When HfTa5C3Ge3 (P3m1) is calculated with r2SCAN meta-GGA, the mean density of states in a window of roughly ±0.4 eV centred on E_F is 0.520 states/eV per atom.

We ran BEEF-vdW on C2H12B2N2 (P21/c) and found that its mean atomic volume is 8.2 Å³ per atom. Measurements on it find a volume of 7.55 Å³/atom (100 K, diffraction).

We ran GGA-PBEsol on Pd5Ag2S (I4mm) and found that its mass per unit volume is 10.49 g/cm^3, its nearest-neighbor distance averaged over all atoms is 2.373 Å, its unit-cell parameter a is 6.764 Å, its c-axis length is 5.398 Å and its average of the 9 shortest interatomic distances from the S site is 2.685 Å.

When Cu2Al3 (P-3m1) is calculated with HSE06 hybrid DFT, the mean density of states in a window of roughly ±0.2 eV centred on E_F is 0.182 states/eV per atom.

We ran r2SCAN+rVV10 on LaAu6Si2 (P4/mmm) (-1.6% biaxial strain in the (001) plane) and found that its mean atomic volume is 18.3 Å³ per atom.

We ran MS-B86bl on Fe4MnAl2 (R-3m) (at 2 GPa) and found that its mean density of states in a window of roughly ±0.2 eV centred on E_F is 0.615 states/eV per atom, its spin polarisation in the vicinity of the Fermi level is -16.83 % and its largest single-site spin moment (m_max) is 2.761 Bohr magnetons.

We ran r2SCAN meta-GGA on Ta3WS6 (R3) and found that its mean density of states in a window of roughly ±0.2 eV centred on E_F is 0.550 states/eV per atom.

When CdHgSSe (I-4m2) is calculated with PET-OMat-S (machine-learned potential), the mean atomic volume is 28.4 Å³ per atom.